DFT results

Crystal & Symmetry & System & Theory & Remark & net magnetic moment μ [μ_B/atom] & measured \\
\hline
Ni$_{3}$Fe(100) slab & Pmmn & thickness t = 6.0 Å & PBE & - & 1.2 & - \\
B2 MnPd & Pm-3m & (110) surface, 13.0 Å film & PBEsol & not the ground state & 2.2 & - \\
NiCu(100) slab & C2/m & thickness t = 8.1 Å & vdW-DF-C09 & - & 0.2 & - \\
SrO (strontia) & - & (001)-oriented slab, approximately 13 Å thick, with Co on the outermost Sr sites & PBEsol & - & 0.6 & - \\
Co (cobalt) & Fm$\bar{3}$m & (111) face, thickness t = 18.3 Å & LDA & - & 1.6 & - \\
Mn$_{2}$BiAs(11$\bar{2}$0) slab & P$\bar{6}$m2 & thickness t = 7.6 Å & PBEsol & - & 1.5 & - \\
Fe2Co2Ni & C2/m & (001) surface, 16.4 Å film & PBE & - & 1.9 & - \\
Sb2MnFeO6 & R3 & - & LDA & not the ground state & 0.7 & - \\
MnTiO3 & R3c & - & HSE06 & not the ground state & 1.0 & - \\
V$_{2}$Cl$_{2}$FBr$_{3}$ & - & ultrathin sheet & HSE03 & - & 0.5 & - \\
Ag$_{2}$Cr$_{3}$SeS$_{5}$Te & P3 & - & rev-vdW-DF2 & - & 0.2 & - \\
LiNbO3-type GaFeO$_{3}$ & R3c & - & PBE & not the ground state & 1.0 & GaFeO3 (orthorhombic Pc2_1n, Pna21): saturation moment per atom 0.09 μB (ceramic, 5 K, vibrating sample magnetometry) \\
Bi$_{3}$Fe$_{3}$S$_{8}$ & R$\bar{3}$m & - & HSE06 & - & 0.9 & - \\
γ′-Co$_{3}$Al & - & - & PBE & - & 1.0 & - \\
VPtSi & F-43m & (110) surface, 6.1 Å film & LDA & - & 0.2 & - \\
brucite-type H$_{2}$NiO$_{2}$ & - & ultrathin sheet, 3-layer slab & LDA+U & - & 0.4 & - \\
NiFe & - & (110)-oriented slab, approximately 10 Å thick, with Mn on the outermost Fe sites & PBEsol & - & 1.8 & - \\
Sr$_{2}$TiMnO$_{6}$ & P4/mmm & - & r2SCAN & not the ground state & 0.3 & - \\
KRb3NiHgO4 & Amm2 & - & HSE06 & - & 0.2 & - \\
Mn$_{3}$InC & Pm$\bar{3}$m & - & WC & - & 0.8 & - \\
CrFeCoSi(110) slab & F$\bar{4}$3m & thickness t = 4.0 Å & revPBE & - & 1.6 & - \\
Cu$_{4}$Mn$_{2}$SiGeS$_{8}$ & Pm & - & HSEsol & - & 0.6 & - \\
VCrO$_{2}$Cl$_{2}$ & Pmm2 & ultrathin sheet, thickness 1 layer & PBEsol+U & - & 0.8 & - \\
Cr2SbTe & P-6m2 & (11-20) surface, 6.0 Å film & HSEsol & - & 1.8 & - \\
CsCl-type iron monoaluminide(110) slab & - & thickness t = 10.2 Å & LDA & - & 0.6 & - \\
MnPtAs(110) slab & F$\bar{4}$3m & thickness t = 4.2 Å & PBE & - & 1.4 & - \\
Fe (iron) & - & (001)-oriented slab, approximately 9 Å thick, with Cu on the outermost Fe sites & PBE & - & 1.5 & - \\
GdCl3 & P63/m & (0001) surface, 8.1 Å film & LDA & - & 1.8 & - \\
alpha-titanium(III) chloride & - & - & LDA & - & 0.3 & - \\
CoAl$_{3}$(11$\bar{2}$0) slab & R$\bar{3}$m & thickness t = 5.6 Å & r2SCAN & - & 0.3 & - \\
MnPtSb & F-43m & (110) surface, 4.4 Å film & r2SCAN & - & 1.4 & - \\
TiNbO$_{4}$ & I$\bar{4}$m2 & - & PBE & - & 0.1 & - \\